formula; symmetry; case; method; remark; result; measured
hexagonal Ge₃Si₃N₈; P6̄; uniaxially strained by +1% along [0001]; PBEsol; -; "lattice constant a 7.818 Å; lattice constant c 3.024 Å; density 4.297 g/cm³; mean distance to the nearest neighbour 1.769 Å; shortest distance from Ge to its first shell of neighbours 1.829 Å; longest distance from Ge to its first shell of neighbours 1.856 Å"; -
orthorhombic nickel indium chromium oxide (Ni₂InCrO₅); Cmcm; -; PBE+U; -; "lattice constant a 3.521 Å; lattice constant b 5.757 Å; lattice constant c 22.10 Å"; -
hexagonal Na₂SeO; P6̄m2; pressurized to 10 GPa; PBE; -; "lattice constant a 4.030 Å; lattice constant c 8.955 Å; density 3.717 g/cm³; mean distance to the nearest neighbour 2.270 Å; shortest distance from Se to its first shell of neighbours 2.447 Å; longest distance from Se to its first shell of neighbours 2.735 Å"; -
BiInSb2Te6; Cm; +2% uniaxial strain along [010]; PBE+D3(BJ); -; "lattice constant a 19.97 Å; lattice constant b 4.396 Å; lattice constant c 7.337 Å; density 6.946 g/cm³; mean distance to the nearest neighbour 3.009 Å; shortest distance from Sb to its first shell of neighbours 2.940 Å"; -
orthorhombic Ag-Cu-Sn compound Ag₂CuSn; Pmn2₁; (001) in-plane biaxial strain of -1.2%; PBEsol; -; "lattice constant a 4.567 Å; lattice constant b 4.926 Å; lattice constant c 5.916 Å; density 9.932 g/cm³; mean distance to the nearest neighbour 2.794 Å; shortest distance from Cu to its first shell of neighbours 2.802 Å"; -
monoclinic hafnium titanium sulfide (Hf₃TiS₈); P2/m; (001) in-plane biaxial strain of -0.75%; PBE+D3(BJ); -; "lattice constant a 6.092 Å; lattice constant b 3.522 Å; lattice constant c 11.43 Å; density 5.687 g/cm³; mean distance to the nearest neighbour 2.487 Å; shortest distance from Hf to its first shell of neighbours 2.518 Å"; -
CdSeO3; Pnma; -; PBEsol; -; "lattice constant a 6.282 Å; lattice constant b 8.086 Å; lattice constant c 5.327 Å; density 5.876 g/cm³; mean distance to the nearest neighbour 1.843 Å; shortest distance from Se to its first shell of neighbours 1.727 Å"; a = 6.277, b = 8.085, c = 5.294 Å (298 K, diffraction, on the paper's own axes)
tetragonal barium strontium zirconium oxide (BaSrZr₂O₆); I4̄2m; -; PBEsol; -; "lattice constant a 5.814 Å; lattice constant c 8.377 Å; density 5.903 g/cm³; mean distance to the nearest neighbour 2.211 Å; shortest distance from Zr to another atom 2.094 Å"; -
monoclinic Zn₂GeSiN₄; Pc; uniaxially strained by -0.5% along [001]; PBE; -; "lattice constant a 5.156 Å; lattice constant b 5.402 Å; lattice constant c 8.171 Å; density 5.371 g/cm³; mean distance to the nearest neighbour 1.844 Å; shortest distance from N to its first shell of neighbours 1.753 Å"; -
orthorhombic CdGeAs₂; Amm2; (001) in-plane biaxial strain of +1%; PBE; -; "lattice constant a 8.567 Å; lattice constant b 8.470 Å; lattice constant c 11.93 Å; density 5.138 g/cm³; mean distance to the nearest neighbour 2.523 Å; shortest distance from Ge to its first shell of neighbours 2.463 Å"; unstrained CdGeAs2 (chalcopyrite, I-42d): density 5.6 g/cm³ (298 K, crystalline)
orthorhombic HInO₂; Pmn2₁; pressurized to 10 GPa; PBE; -; "lattice constant a 3.266 Å; lattice constant b 4.511 Å; lattice constant c 5.258 Å; density 6.336 g/cm³; mean distance to the nearest neighbour 1.420 Å; mean distance from the In site to its 6 nearest neighbours 2.173 Å"; "HInO2 (Pmn21): a = 3.27, b = 4.56, c = 5.26 Å (diffraction, on the paper's own axes); HInO2 (Pmn21) at ambient pressure: density 6.25 g/cm³ (X-ray density)"
Ca3RuCrO6; C2/c; -; PBE+U; -; "lattice constant a 9.031 Å; lattice constant b 9.385 Å; lattice constant c 6.488 Å; β of the conventional cell 91.80 °"; -
WMoO6; P4/nmm; at 5 GPa; r2SCAN; -; "lattice constant a 5.263 Å; lattice constant c 7.869 Å; density 5.727 g/cm³; mean distance to the nearest neighbour 1.805 Å; shortest distance from Mo to its first shell of neighbours 1.721 Å; longest distance from Mo to its first shell of neighbours 1.878 Å"; -
trigonal Cd₄Zn₂SSe₅; P3m1; -; r2SCAN; -; "lattice constant a 4.185 Å; lattice constant c 20.75 Å; density 5.315 g/cm³; mean distance to the nearest neighbour 2.530 Å; shortest distance from Zn to its first shell of neighbours 2.453 Å; longest distance from Zn to its first shell of neighbours 2.524 Å"; -
hexagonal Ti₆SeS₅; P6̄m2; (0001) in-plane biaxial strain of -0.75%; PBEsol; -; "lattice constant a 3.207 Å; lattice constant c 19.52 Å; density 5.029 g/cm³; mean distance to the nearest neighbour 2.453 Å; shortest distance from Ti to its first shell of neighbours 2.435 Å; longest distance from Ti to its first shell of neighbours 2.556 Å"; -
orthorhombic Ag-Cu-Sn compound Ag₁₁CuSn₄; Pmm2; (001) in-plane biaxial strain of +1.2%; PBE; -; "lattice constant a 4.852 Å; lattice constant b 6.133 Å; lattice constant c 10.34 Å; density 9.305 g/cm³; mean distance to the nearest neighbour 2.952 Å; shortest distance from Sn to its first shell of neighbours 2.931 Å"; -
In; Pm-3m; -; PBE; -; lattice constant a 3.071 Å; -
D019 Ti3Ga; P63/mmc; -; r2SCAN; -; "lattice constant a 5.685 Å; lattice constant c 4.617 Å; density 5.483 g/cm³; mean distance to the nearest neighbour 2.778 Å; shortest distance from Ti to its first shell of neighbours 2.768 Å; longest distance from Ti to its first shell of neighbours 2.916 Å"; a = 5.75, c = 4.636 Å (α2, D0_19)
cubic barium titanium lead oxide (Ba₂TiPbO₆); Fm3̄m; -; PBEsol; doubtful: the cell's symmetry or starting geometry may have kept it from a lower structure; lattice constant a 8.232 Å; -
hexagonal lithium germanide (Li₉Ge₄); P6₃/mmc; uniaxially strained by -1.2% along [0001]; PBE; -; "lattice constant a 4.473 Å; lattice constant c 23.51 Å; density 2.877 g/cm³; mean distance to the nearest neighbour 2.581 Å; shortest distance from Ge to its first shell of neighbours 2.403 Å; longest distance from Ge to its first shell of neighbours 3.146 Å"; unstrained Li9Ge4 (Cmcm): density 2.71 g/cm³ (single crystal, X-ray density, X-ray diffraction)
hcp Al; P6₃/mmc; -; r2SCAN; -; "lattice constant a 2.821 Å; lattice constant c 4.632 Å; density 2.807 g/cm³; mean distance to the nearest neighbour 2.821 Å"; Al (fcc, Fm-3m): density 2.7 g/cm³
Ti3AlC2; P63/mmc; -; PBEsol; -; "lattice constant a 3.051 Å; lattice constant c 18.51 Å; density 4.332 g/cm³; mean distance to the nearest neighbour 2.216 Å; shortest distance from C to its first shell of neighbours 2.060 Å; longest distance from C to its first shell of neighbours 2.178 Å"; a = 3.07 Å (powder, X-ray diffraction), density 4.25 g/cm³ (hexagonal)
Sn3Ge3N8; P-6; -; PBEsol; -; "lattice constant a 8.412 Å; lattice constant c 3.243 Å; density 5.733 g/cm³; mean distance to the nearest neighbour 1.897 Å; shortest distance from Ge to its first shell of neighbours 1.837 Å; longest distance from Ge to its first shell of neighbours 1.892 Å"; -
tetragonal HfGe₅N₈; I4̄; -; r2SCAN; -; "lattice constant a 6.962 Å; lattice constant c 6.918 Å; density 6.474 g/cm³; mean distance to the nearest neighbour 1.856 Å"; -
orthorhombic Mn-Fe-Co-Ni compound MnFeCo₂Ni₄; Pmm2; uniaxially strained by -2% along [100]; PBE; -; "lattice constant a 3.503 Å; lattice constant b 5.034 Å; lattice constant c 5.061 Å; density 8.622 g/cm³; mean distance to the nearest neighbour 2.486 Å; shortest distance from Co to its first shell of neighbours 2.468 Å"; -
ZnSiN2; R-3m; -2% biaxial strain in the (0001) plane; PBE; -; "lattice constant a 2.787 Å; lattice constant c 15.21 Å; density 5.918 g/cm³; mean distance to the nearest neighbour 1.980 Å; shortest distance from Si to its first shell of neighbours 1.904 Å; longest distance from Si to its first shell of neighbours 1.904 Å"; -
NdGd3V4O16; C222; -; PBE+U; -; "lattice constant a 6.441 Å; lattice constant b 10.38 Å; lattice constant c 10.39 Å"; -
tetragonal cadmium zinc oxide (CdZn₂O₃); I4̄m2; -; PBE; -; "lattice constant a 3.372 Å; lattice constant c 14.56 Å; density 5.839 g/cm³; mean distance to the nearest neighbour 2.047 Å"; -
orthorhombic Rh-Cu compound RhCu₃; Cmmm; -; PBEsol; -; "lattice constant a 5.208 Å; lattice constant b 7.139 Å; lattice constant c 2.591 Å; density 10.12 g/cm³; mean distance to the nearest neighbour 2.561 Å; shortest distance from Rh to its first shell of neighbours 2.561 Å"; -
CuPt-ordered Ga₂PAs; -; -; PBEsol; -; "lattice constant a 3.922 Å; lattice constant c 19.23 Å; density 4.771 g/cm³; mean distance to the nearest neighbour 2.379 Å"; -
anti-Ruddlesden-Popper Sr4P2O; I4/mmm; +4.5% biaxial strain in the (001) plane; PBE; -; "lattice constant a 5.042 Å; lattice constant c 15.68 Å; density 3.570 g/cm³; mean distance to the nearest neighbour 2.724 Å; shortest distance from P to its first shell of neighbours 2.998 Å; longest distance from P to its first shell of neighbours 3.626 Å"; unstrained Sr4P2O (I4/mmm): a = 4.794 Å
HfMoO5; C2/m; -2.4% uniaxial strain along [100]; PBEsol; -; "lattice constant a 7.524 Å; lattice constant b 7.671 Å; lattice constant c 7.225 Å; density 5.920 g/cm³; mean distance to the nearest neighbour 1.864 Å; shortest distance from Mo to its first shell of neighbours 1.763 Å"; -